{"formula": "orthorhombic barium indate", "sg": "Pmm2", "xc": "r2SCAN+SOC", "r2SCAN Eg w/ SOC [eV]": 0.91, "measured": "Ba2In2O5 (Ima2): optical gap 2.94 eV (at an unstated temperature, by diffuse reflectance spectroscopy, on a polycrystal)"}
{"formula": "orthorhombic Zn2GeAs4", "sg": "Pnma", "xc": "DFT (r2SCAN)", "V/N [Å3/atom]": 21.7}
{"formula": "KPuCl5", "sg": "C2/c", "xc": "r2SCAN+rVV10", "m* of holes at 3° from the normal to (001) [m_e]": 3.5, "hole effective mass along b [m_e]": 4.4, "hole effective mass at 3° from the a axis [m_e]": 7.5}
{"formula": "tetragonal AgCu2Y3", "sg": "P4/mmm", "xc": "DFT (r2SCAN)", "optical dielectric constant (real part, 633 nm)": -3.5, "absorptive part ε2 of the complex permittivity for 633 nm light": 6.4}
{"formula": "orthorhombic barium hydroxide iodide", "sg": "Pnma", "xc": "r2SCAN+rVV10", "bulk-to-shear modulus ratio": 2.09, "longitudinal elastic wave velocity (vl) [km/s]": 2.94, "transverse speed of sound [km/s]": 1.59, "average elastic wave velocity vm [km/s]": 1.77, "Debye temperature θD [K]": 182, "minimum phonon thermal conductivity [W m-1 K-1]": 0.40}
{"formula": "trigonal Sr3O5H4", "sg": "P-3m1", "xc": "r2SCAN+rVV10", "electron effective mass m* [m_e]": 0.49}
{"formula": "hexagonal Pd3Zr", "sg": "P63/mmc", "xc": "DFT (r2SCAN)", "optical absorption per unit volume of a small spherical particle in water between 400 and 700 nm [μm²/μm³]": 8.0, "optical absorption per unit volume of a small spherical particle in water between 700 and 1350 nm [μm²/μm³]": 3.6}
{"formula": "tetragonal Al4Rh2Co", "sg": "P4/mmm", "xc": "DFT (r2SCAN)", "bulk modulus K [GPa]": 159}
{"formula": "rhombohedral calcium orthovanadate", "sg": "R-3m", "xc": "GW (G₀W₀@r2SCAN)", "theoretical minimum direct band gap [eV]": 6.10, "Z_VBM": 0.76, "spectral weight of the quasiparticle peak at the CBM": 0.76, "measured": "Ca3V2O8 (R3c): optical gap 3.5 eV (fundamental absorption boundary, optical absorption)"}
{"formula": "cubic ordered Rb0.75K0.25Cl", "sg": "Pm-3m", "xc": "DFT (r2SCAN)", "non-SOC r2SCAN band gap [eV]": 5.67}
{"formula": "tetragonal VRb2OF5", "sg": "I4mm", "xc": "DFT (r2SCAN)", "mean Bader charge on rubidium atoms [e]": 0.92, "mean Bader charge on vanadium atoms [e]": 2.49, "mean Bader charge on oxygen atoms [e]": -0.83, "mean Bader charge on fluorine atoms [e]": -0.70}
{"formula": "tetragonal Ga2CuNi3", "sg": "P4/mmm", "xc": "DFT (r2SCAN)", "distance between the nearest nickel and gallium atoms [angstrom]": 2.44, "distance between the nearest nickel and copper atoms [angstrom]": 2.47}
{"formula": "orthorhombic Pd4YAs2", "sg": "Cmmm", "xc": "DFT (r2SCAN)", "ε″ (interband, 0.5 eV)": 56, "ε″ (interband, 0.75 eV)": 37, "ε″ (interband, 1 eV)": 29, "ε″ (interband, 1.25 eV)": 22, "ε″ (interband, 1.5 eV)": 17, "ε″ (interband, 2 eV)": 17}
{"formula": "monoclinic AlSc2Si2", "sg": "C2/m", "xc": "DFT (r2SCAN)", "EFG Vzz (Al) [×10²¹ V/m²]": 0.94, "Al quadrupolar asymmetry parameter ηQ": 0.72, "size of the Al NMR quadrupolar coupling CQ [MHz]": 3.32, "highest zero-field quadrupole resonance frequency of the Al nuclei [MHz]": 0.920}
{"formula": "PtAu3Bi6", "sg": "P21/c", "xc": "r2SCAN+rVV10", "theoretical electronic band gap Eg with SOC included [eV]": 0.00}
{"formula": "tetragonal K5Br4F", "sg": "I4/mmm", "xc": "r2SCAN+rVV10", "valence-band separation Ev1 − Ev2 [eV]": 0.00}
{"formula": "triclinic CoTiP2O8", "sg": "P1", "xc": "r2SCAN+U", "mean Bader charge on cobalt atoms [e]": 1.52, "mean Bader charge on titanium atoms [e]": 2.48, "mean Bader charge on phosphorus atoms [e]": 3.90, "mean Bader charge on oxygen atoms [e]": -1.48}
{"formula": "triclinic AuGdLa2O6", "sg": "P-1", "xc": "DFT (r2SCAN)", "hole mass along an axis tilted 7° from [1−10] [m_e]": 1.6, "hole effective mass at 11° from the c axis [m_e]": 1.8, "hole mass along an axis tilted 22° from [110] [m_e]": 2.7}
{"formula": "orthorhombic Pt2Rh3Fe2", "sg": "Cmmm", "xc": "DFT (r2SCAN)", "magnitude of ms(Fe) with SOC [μ_B]": 3.27, "magnitude of ms(Pt) with SOC [μ_B]": 0.23}
{"formula": "ZrSb", "sg": "Cmcm", "xc": "DFT (r2SCAN)", "plasma frequency [eV]": 2.03, "rms Fermi velocity ⟨v_F²⟩^(1/2) [×10⁵ m/s]": 2.40, "interconnect figure of merit ρλ [×10⁻¹⁶ Ω m²]": 31.3, "ħω_p,min [eV]": 1.90, "maximum plasma energy ħω_p [eV]": 2.19, "product of bulk resistivity and mean free path (ρ0λ) along the optimal axis [×10⁻¹⁶ Ω m²]": 27.7}
{"formula": "Li5GeP3", "sg": "P21/c", "xc": "DFT (r2SCAN)", "energy above the convex hull [meV atom⁻¹]": 19, "atomisation energy per atom [eV/atom]": 3.08, "crystal density [g/cm^3]": 2.32, "measured": "Li5GeP3 (CaF2 type, Fm-3m): density 2.18 g/cm³ (X-ray density)"}
{"formula": "NaLiCl2", "sg": "P4/mmm", "xc": "DFT (r2SCAN)", "valence-band separation Ev1 − Ev2 [eV]": 0.00}
{"formula": "monoclinic TaMn2Te6", "sg": "C2/m", "xc": "r2SCAN+rVV10", "bulk modulus K [GPa]": 33}
{"formula": "Ca6PdPt5", "sg": "Cmmm", "xc": "DFT (r2SCAN)", "ε″ (interband, 3 eV)": 4.8, "ε″ (interband, 5 eV)": 3.8}
{"formula": "tetragonal SnAu2Sr5", "sg": "I4/mcm", "xc": "DFT (r2SCAN)", "V/N [Å3/atom]": 34.7}
{"formula": "monoclinic PtSrSb2", "sg": "P21/m", "xc": "r2SCAN+rVV10", "Sr 4d partial density of states at the Fermi level per eV per Sr atom": 0.16, "Pt 5d partial density of states at the Fermi level per eV per Pt atom": 0.22, "Sb 5s partial density of states at the Fermi level per eV per Sb atom": 0.042, "Sb 5p partial density of states at the Fermi level per eV per Sb atom": 0.31}
{"formula": "monoclinic VLuF6", "sg": "C2/m", "xc": "r2SCAN+U", "hole mass 12° off the bc-plane normal [m_e]": 13, "hole effective mass along b [m_e]": 18, "hole effective mass at 12° from the c axis [m_e]": 29}
{"formula": "monoclinic AlPt3Si5", "sg": "C2/c", "xc": "DFT (r2SCAN)", "stiffness matrix element C11 [GPa]": 229, "stiffness matrix element C12 [GPa]": 152, "stiffness matrix element C13 [GPa]": 128, "stiffness matrix element C22 [GPa]": 200, "stiffness matrix element C23 [GPa]": 152, "stiffness matrix element C33 [GPa]": 226}
{"formula": "orthorhombic PuNa3O4", "sg": "Cmmm", "xc": "DFT (r2SCAN)", "electron effective mass m* [m_e]": 15.00}
{"formula": "hexagonal GaKSi", "sg": "P-6m2", "xc": "DFT (r2SCAN)", "bulk modulus K [GPa]": 37}
{"formula": "SrPdCuSb2", "sg": "I-4m2", "xc": "DFT (r2SCAN)", "worst-axis resistivity scaling figure of merit ρ0 × λ [×10⁻¹⁶ Ω m²]": 23.2}
{"formula": "orthorhombic AlAg2Sc2", "sg": "Cmmm", "xc": "DFT (r2SCAN)", "distance between the nearest silver and aluminum atoms [angstrom]": 2.70, "distance between the nearest scandium and silver atoms [angstrom]": 2.93}